DFT results

According to B3PW91, LaAlTe3 (space group P3m1) has a computed smallest valence-to-conduction band gap at the same k-point of 1.420 eV.
At the GW (G0W0 from PBE) level, 2H-SnS2 (space group P-3m1) (-1.2% biaxial strain in the (0001) plane) shows a computed smallest valence-to-conduction band gap at the same k-point of 2.686 eV. When unstrained SnS2 (CdI2 type, P-3m1) is measured, the smallest direct gap is 2.88 eV (single crystal, forbidden direct transitions, optical absorption).
According to PBEsol, orthorhombic AlInPSb (space group Pmm2) (under uniaxial strain of +2.4% in the [001] direction, other dimensions fixed) (remark: doubtful: the gap is so narrow that the bands may be crossed or inverted) has a computed smallest valence-to-conduction band gap at the same k-point of 0.126 eV.
At the PBE level, monoclinic sodium hydroxide (uniaxial strain ε = -0.8% along [001]) shows a computed smallest valence-to-conduction band gap at the same k-point of 2.882 eV.
At the PBE level, rhombohedral Sn$_3$HfSe$_8$ (space group R$\bar{3}$m) (remark: doubtful: the gap is so narrow that the bands may be crossed or inverted) shows a computed smallest valence-to-conduction band gap at the same k-point of 0.104 eV.
According to vdW-DF-C09, SnSiO4 (space group Pmn21) (+1% biaxial strain in the (001) plane) has a computed smallest valence-to-conduction band gap at the same k-point of 1.532 eV.
At the rSCAN level, orthorhombic HYO$_2$ (space group Pnma) shows a computed smallest valence-to-conduction band gap at the same k-point of 5.376 eV.
At the HSE06@PBE level, alpha-Ga$_4$GeO$_8$ shows a computed smallest valence-to-conduction band gap at the same k-point of 3.715 eV.
At the HSE06@PBE level, orthorhombic Ge$_2$SbS$_2$I$_3$ (space group Cmcm) shows a computed smallest valence-to-conduction band gap at the same k-point of 1.371 eV.
At the r2SCAN level, MgZnGe2O6 (space group R3) shows a computed smallest valence-to-conduction band gap at the same k-point of 3.934 eV.
At the HSE06 level, Pb2SnTiO6 (space group P4/mmm) shows a computed smallest valence-to-conduction band gap at the same k-point of 3.070 eV.
At the PBEsol level, rhombohedral LiNaClI (space group R3m) (at 2 gigapascals) shows a computed smallest valence-to-conduction band gap at the same k-point of 3.237 eV.
At the PBEsol0 level, Si3H (space group P-3m1) (-2% biaxial strain in the (0001) plane) shows a computed smallest valence-to-conduction band gap at the same k-point of 3.173 eV.
According to HSE06, hexagonal LiKSe$_2$ (space group P6$_3$/mmc) (keeping the KLiS$_2$ lattice) has a computed smallest valence-to-conduction band gap at the same k-point of 1.003 eV.
At the HSE06 level, hexagonal AlB$_2$N$_3$ (space group P6$_3$/mmc) shows a computed smallest valence-to-conduction band gap at the same k-point of 3.651 eV.
At the LDA level, rhombohedral GaInO$_3$ (space group R32) (+3% [0001]/[1$\bar{1}$00] shear strain) shows a computed smallest valence-to-conduction band gap at the same k-point of 1.480 eV. In the lab, unstrained GaInO3 (β-Ga2O3 type, C2/m) shows a band gap of 3.3 eV (approximate).
According to HSE06, a sheet of HfSe2 (on the lattice of HfS2) has a computed smallest valence-to-conduction band gap at the same k-point of 2.060 eV.
At the HSE06 level, trigonal Sc$_2$Ge$_2$S$_5$ (space group P$\bar{3}$m1) shows a computed smallest valence-to-conduction band gap at the same k-point of 1.376 eV.
At the PBEsol level, rhombohedral Zn$_2$CdMgO$_4$ (space group R3m) (biaxially strained by +1.5% in the (11$\bar{2}$0) plane) shows a computed smallest valence-to-conduction band gap at the same k-point of 0.434 eV.
According to r2SCAN, KYTi2O6 (space group Amm2) (on the lattice of KLaTi2O6) has a computed smallest valence-to-conduction band gap at the same k-point of 3.096 eV.
According to GW (G0W0 from PBE), hexagonal Al$_2$TeSe (space group P6$_3$mc) has a computed smallest valence-to-conduction band gap at the same k-point of 2.272 eV.
At the HSE06@PBE level, an atomically thin sheet of MoW$_3$S$_8$ (-1% in-plane uniaxial strain perpendicular to the shortest lattice vector) shows a computed smallest valence-to-conduction band gap at the same k-point of 2.412 eV.
According to HSEsol, cubic CsLiCrO$_4$ (cesium lithium chromate) (space group F$\bar{4}$3m) (biaxially strained by +3% in the (111) plane) has a computed smallest valence-to-conduction band gap at the same k-point of 4.183 eV.
According to GW (G0W0 from PBE), tetragonal TiHf$_3$O$_8$ (space group P$\bar{4}$m2) (keeping the Hf$_3$ZrO$_8$ lattice) has a computed smallest valence-to-conduction band gap at the same k-point of 3.841 eV.
According to PBE, Ca2Sb (space group I4/mmm) (remark: doubtful: the gap is so narrow that the bands may be crossed or inverted) has a computed smallest valence-to-conduction band gap at the same k-point of 0.173 eV.
According to HSE06@PBE, tetragonal Cd$_2$SeTe (space group P$\bar{4}$m2) (biaxially strained by +3% in the (001) plane) has a computed smallest valence-to-conduction band gap at the same k-point of 1.126 eV.
According to HSE06, an atomically thin sheet of ZrNBr (zirconium nitride bromide) has a computed smallest valence-to-conduction band gap at the same k-point of 3.149 eV.
According to GLLB-SC, BaZnF4 (space group R-3m) (at 10 GPa) has a computed smallest valence-to-conduction band gap at the same k-point of 8.625 eV.
At the PBEsol level, 6H-zinc sulfide shows a computed smallest valence-to-conduction band gap at the same k-point of 1.909 eV. In the lab, it shows a band gap of 3.84 eV (6H).
According to rev-vdW-DF2, Se5S (space group P1) (+2% uniaxial strain along [001]) has a computed smallest valence-to-conduction band gap at the same k-point of 0.729 eV.
According to r2SCAN, rhombohedral Zn$_3$CdO$_4$ (space group R3m) (biaxially strained by -0.75% in the (0001) plane) has a computed smallest valence-to-conduction band gap at the same k-point of 0.483 eV. Experiment gives Zn3CdO4 (alloy, P63mc) a band gap of 2.46 eV (film, near-band-edge luminescence).
According to HSE03, rhombohedral Ga$_5$P$_2$As$_3$ (space group R3m) has a computed smallest valence-to-conduction band gap at the same k-point of 1.620 eV. As measured, GaAs0.6P0.4 (alloy, F-43m) has a band gap of 1.91 eV (300 K).